Calculated properties

Calculations on the cadmium magnesium oxide CdMg3O4 (Pm) with CHGNet 0.3.0 (machine-learned potential) (remark: without LO-TO splitting) yield a highest zone-center phonon of 514 cm-1. With vdW-DF-C09, we obtain for the scandium indium aluminum oxide ScIn2AlO6 (R3) an electron effective mass of 0.29 m_e. With PBEsol, we obtain for ferroelectric orthorhombic hafnium dioxide (at 7.5 GPa) a volume of 10.6 Å³/atom. When HfO2 (P21/c) at ambient pressure is measured, the volume is 11.53 Å³/atom (diffraction). Calculations on Eu3Co5Ni3Zn4 (P63mc) with PBE+U yield a volume of 16.4 Å³/atom. Calculations on antiperovskite Ca3SnO with PBE yield a volume of 22.8 Å³/atom. Experiment gives Ca3SnO (Pm-3m) a volume of 22.59 Å³/atom (diffraction). With PBE, we obtain for BaFe9As2P3 (P63/mmc) a formation energy of -0.42 eV/atom. Calculations on cubic double perovskite BYNO with HSE06@PBE yield a calculated smallest direct gap of 4.913 eV. When Ba2YNbO6 (Fm-3m) is measured, the band gap is 3.8 eV (powder, diffuse reflectance). With revPBE, we obtain for the silver gold gallium oxide AgAuGa2O4 (P-6m2) (remark: doubtful) a density of states within about 0.2 eV of the Fermi level of 0.039 states/eV per atom.